According to MS-B86bl, HfGe (Cmcm, No. 63) has a DOS within ~0.2 eV of EF of 0.301 states/eV per atom. At the WC level, MgTiCuZn (F-43m, No. 216) shows a DOS within ~0.2 eV of EF of 0.523 states/eV per atom and a mean magnitude of the group velocity on the Fermi surface of 4.319 10⁵ m/s. According to GGA-PBEsol, PbZn3Se3Te (P3m1, No. 156) (in the unit cell of CdZn3Se3Te) (remark: without LO-TO splitting) has a highest phonon wavenumber at q = 0 (without LO–TO splitting) of 228 1/cm. According to EAM (force field), TaAu (P4/nmm, No. 129) (in the unit cell of TaPt) (remark: doubtful: it relaxed to a cell whose proportions differ from the given one's by over 8%; without LO-TO splitting) has a highest phonon wavenumber at q = 0 (without LO–TO splitting) of 150 1/cm. According to HSE, InGa2Al3Sb6 (P3m1, No. 156) ((11-20) in-plane biaxial strain of +2%) has a calculated bandgap energy of 0.5 eV. According to BEEF-vdW, ordered Mg0.2Cd0.4Hg0.4Te (R3m, No. 160) has a ΔEf of -0.4 eV/atom. At the AM05 level, TaZr2MoP4 (Pmm2, No. 25) shows a DOS within ~0.2 eV of EF of 0.665 states/eV per atom. At the PBEsol+D3 level, CaClI (C2/m) (at 1 GPa) shows a lowest Γ-point phonon frequency excluding acoustic modes (imaginary reported as negative) of 39.92 1/cm. According to r²SCAN, BaSiClF5 (I4mm) has an electron effective mass of 0.57 m_0. According to PET-OMat-S+D3(BJ) (machine-learned potential), Li7TaO6 (R3, No. 146) ((0001) in-plane biaxial strain of +2.4%) has an energy relative to the unstrained structure of 5.772 meV/atom and an average in-plane normal stress (+ tensile, − compressive) of 4.134 GPa. At the HSE level, ordered Ge0.5Si4.5C (Pmm2, No. 25) shows a VRH shear modulus G of 83.56 GPa, a VRH-averaged elastic modulus E of 203.9 GPa, a Poisson's ratio (Hill) of 0.220, a hardness (Vickers, empirical estimate) of 12.62 GPa, a polycrystalline longitudinal sound velocity of 8.904 km s⁻¹ and a transverse elastic wave velocity in the polycrystal of 5.335 km s⁻¹. According to EAM (force field), hcp elemental iron (P6_3/mmc, No. 194) has a volume per atom of 12 Å³/atom. As measured, Fe (Im-3m) has a volume of 11.70 Å³/atom (8 K, diffraction). At the PET-OMat-S (machine-learned potential) level, Zr3P4 (I-43d, No. 220) shows a VRH shear modulus G of 55.40 GPa, a VRH-averaged elastic modulus E of 145.4 GPa, an elastic tensor component C11 of 204.4 GPa, an elastic tensor component C12 of 91.91 GPa, an elastic tensor component C44 of 54.86 GPa and a Poisson's ratio (Hill) of 0.313. According to GGA-PBEsol, FrKI2 (R-3m, No. 166) has a volume per atom of 50 Å³/atom. According to AM05, Ba2SrWO6 (C2/m) (remark: doubtful: it includes the strain energy of another functional's geometry) has an alloy formation enthalpy from the C2/m parent compounds Ba3WO6 and Sr3WO6 of -53.43 meV/atom. According to r²SCAN, ZnGePSb (Cm, No. 8) has a lattice parameter along the a axis of 7.038 Å, a b of 4.065 Å, a unit-cell edge length c of 7.142 Å, a ρ_calc of 5.004 g/cm3, a nearest-neighbor distance averaged over all atoms of 2.404 Å and an average distance from Sb to its 4 nearest neighbors of 2.690 Å. At the MS0 level, Ca2BiCl (R-3m, No. 166) shows a calculated bandgap energy of 0.8 eV. At the optB88-vdW+U level, ordered Hg0.25Zn0.75S0.75Se0.25 (P3m1, No. 156) shows a volume per atom of 22 Å³/atom. At the GGA-PBEsol level, ordered Cd0.8Hg0.2Se (R3m, No. 160) shows a ΔEf of -0.5 eV/atom. According to HSE, ordered Al0.6Ga0.4Sb0.4As0.6 (Cm, No. 8) (ε_biax = +1% in the (001) plane, all other strains zero) has a lowest Γ-point phonon frequency excluding acoustic modes (imaginary reported as negative) of 58.57 1/cm. According to GGA-PBEsol, La2InSi2 (Immm) has a ΔEf of -0.7 eV/atom. At the PET-OMat-S (machine-learned potential) level, SnGe4Si7 (P3m1, No. 156) shows an elastic tensor component C44 of 41.75 GPa, a Poisson's ratio (Hill) of 0.227, a hardness (Vickers, empirical estimate) of 7.101 GPa, a polycrystalline longitudinal sound velocity of 5.986 km s⁻¹, a transverse elastic wave velocity in the polycrystal of 3.556 km s⁻¹ and a Debye temperature derived from elastic moduli of 415.0 K. According to rVV10, PdTeO3 (P2_1/m, No. 11) ((001) in-plane biaxial strain of -0.5%) has a volume per atom of 16 Å³/atom. According to r²SCAN+rVV10, Sn3TeSe8 (R-3m) has a lattice parameter along the a axis of 7.704 Å, a unit-cell edge length c of 18.90 Å, a ρ_calc of 5.721 g/cm3 and a nearest-neighbor distance averaged over all atoms of 2.725 Å. According to DFT-LDA, Co3AlNi2 (P3m1, No. 156) has a calculated bandgap energy of 0.0 eV. At the TASK level, In2AlP2Sb (P3m1) (on the lattice of In2AlP2As) shows a calculated lowest direct band-gap energy E_dir of 1.562 eV. According to r²SCAN, CaGeF4 (Amm2) (remark: without LO-TO splitting) has a highest phonon wavenumber at q = 0 (without LO–TO splitting) of 389 1/cm. At the HSE level, MnSnF6 (P-1) shows a volume per atom of 16 Å³/atom. As measured, MnSnF6 (R-3) has a volume of 14.93 Å³/atom (diffraction). At the HSE level, CaAg2SiSTe3 (Cm, No. 8) shows a calculated lowest direct band-gap energy E_dir of 2.189 eV. At the r²SCAN level, Hf3MoRu2 (P4/mmm) shows a lowest Γ-point phonon frequency excluding acoustic modes (imaginary reported as negative) of 75.88 1/cm. At the RPA@r²SCAN level, ZrRhAs (F-43m, No. 216) shows a ΔEf of -1.1 eV/atom. At the DFT-LDA level, HfS (hafnium monosulfide) (P6_3mc, No. 186) shows a volume per atom of 20 Å³/atom.